MACE-MPA-0 (machine-learned potential) gives HfSi₅N₈ (space group Pm, no. 6) a formation energy per atom of -1.12 eV atom⁻¹. In the lab, unstrained Cu (Fm-3m) shows a volume of 11.58 Å³/atom (diffraction). GFN1-xTB (tight binding) predicts that copper (Cu) (space group Fm3̄m, no. 225) (+2.4% uniaxial strain along [111]) has an average volume per atom of 14.0 Å³/atom. PBEsol predicts that HfZn₂SiO₆ (space group R3, no. 146) has an effective mass of electrons of 0.36 mₑ. LDA predicts that MoNbSe₃S (space group P3m1, no. 156) (-1.5% biaxial strain in the (0001) plane) (remark: doubtful: it includes the strain energy of another functional's geometry) has an energy relative to the unstrained structure of -1.405 meV per atom. PBEsol0 predicts that Al₃As₂P (space group P3m1, no. 156) has a computed minimum direct band gap of 3.475 eV. PBEsol gives Ge₂Si (space group P3m1, no. 156) (+1.5% biaxial strain in the (0001) plane) a lattice parameter a of 4.019 Å, a lattice constant c of 9.636 Å, a crystal density of 4.271 g/cm^3, an avg. NN distance rNN of 2.423 Å, a shortest center-to-vertex distance in the Si coordination polyhedron of 2.405 Å and a largest Si–ligand distance in the first coordination shell of 2.444 Å. PBEsol predicts that Hg₃SeTe₂ (space group I4̄m2, no. 119) (on the lattice of Cd3SeTe2) (remark: doubtful) has an elastic constant C44 of 19.08 GPa, a νH of 0.378, a longitudinal sound velocity vl (polycrystalline) of 2.848 km/s, a S-wave velocity of the polycrystalline material of 1.261 km/s and a Debye temperature from elastic constants of 133.4 K. PET-MAD-S 1.6+D3(BJ) (machine-learned potential) gives In2Ga2Se3Te (space group P3m1) (-1.6% biaxial strain in the (0001) plane) an energy relative to the unstrained structure of 4.349 meV per atom and a direction-averaged in-plane stress σip (positive for tension) of -1.568 GPa. r²SCAN predicts that rock-salt chromium nitride (space group Fm3̄m, no. 225) (remark: not the ground state; doubtful: the average over energy may be far from the value at the Fermi level itself, and can even change the other way) has an electronic DOS in a window of about ±0.2 eV centered on the Fermi energy of 0.369 states/eV per atom. PBE predicts that ordered Hf₀.₂₅Ti₀.₇₅Si₀.₇₅Ge₀.₂₅ (space group Pm, no. 6) (+2.4% biaxial strain in the (010) plane) has an average volume per atom of 16.3 Å³/atom. PBE predicts that Ta₂Mn₂O₇ (space group Fd3̄m, no. 227) (-0.8% biaxial strain in the (001) plane) (remark: not the ground state) has a total magnetic moment per atom of 0.91 μB/atom. PBEsol+U gives chalcopyrite zinc silicon arsenide (space group I4̄2d, no. 122) (-3% biaxial strain in the (100) plane, other dimensions held) a hole effective mass (harmonic mean over directions) of 0.185 mₑ, an energy relative to the unstrained structure of 22.20 meV per atom and a direction-averaged in-plane stress σip (positive for tension) of -5.867 GPa.